Simulation summary

r2SCAN run on W4MoC5 [P-6m2] finished: a = 2.912 angstrom, c = 14.16 angstrom, density ρ = 14.23 g/cm³, mean NN distance = 2.197 angstrom
r2SCAN run on α-PbO2-type tin(IV) oxide [Pbcn, No. 60], (001) biaxial strain, ε = +2.4% finished: a = 4.846 angstrom, b-axis lattice constant = 5.881 angstrom, c = 5.136 angstrom, density ρ = 6.840 g/cm³, mean NN distance = 2.055 angstrom, minimum first-shell distance around O = 2.055 angstrom; vs experiment: SnO2 (Pbcn): a = 4.714, b = 5.727, c = 5.214 Å (powder, X-ray diffraction, on the paper's own axes); unstrained SnO2 (P42/mnm): density = 7 g/cm³ (288 to 298 K)
r2SCAN run on wurtzite cadmium(II) selenide, at 4 gigapascals finished: a = 4.246 angstrom, c = 6.939 angstrom, density ρ = 5.868 g/cm³, mean NN distance = 2.600 angstrom, minimum first-shell distance around Cd = 2.600 angstrom, longest Cd–neighbour distance in the first coordination sphere = 2.603 angstrom; vs experiment: CdSe (P63mc) at ambient pressure: a = 6.05 Å, density = 5.74 g/cm³ (300 K)
r2SCAN run on lead tin telluride Pb3SnTe4 [P4/mmm, No. 123] finished: a = 4.590 angstrom, c = 13.02 angstrom, density ρ = 7.572 g/cm³, mean NN distance = 3.230 angstrom
PBEsol run on NiGaO3 [P63/mmc], -1% biaxial strain in the (11-20) plane finished: a = 3.119 angstrom, c = 11.48 angstrom, density ρ = 5.998 g/cm³, mean NN distance = 1.909 angstrom, minimum first-shell distance around O = 1.809 angstrom, longest O–neighbour distance in the first coordination sphere = 2.018 angstrom
r2SCAN run on intermetallic Au3Ag2In [P-6m2, No. 187] finished: a = 3.003 angstrom, c = 14.10 angstrom, density ρ = 13.90 g/cm³, mean NN distance = 2.897 angstrom, minimum first-shell distance around In = 2.980 angstrom, longest In–neighbour distance in the first coordination sphere = 3.003 angstrom
r2SCAN run on gallium aluminum nitride GaAlN2 [P4/mmm, No. 123], at 3 gigapascals finished: a = 2.913 angstrom, c = 4.124 angstrom, density ρ = 5.917 g/cm³, mean NN distance = 2.060 angstrom, minimum first-shell distance around N = 2.060 angstrom, longest N–neighbour distance in the first coordination sphere = 2.062 angstrom
rVV10 run on niobium selenide Nb3Se2 [I4/mmm, No. 139] finished: a = 3.442 angstrom, c = 17.18 angstrom, density ρ = 7.126 g/cm³, mean NN distance = 2.754 angstrom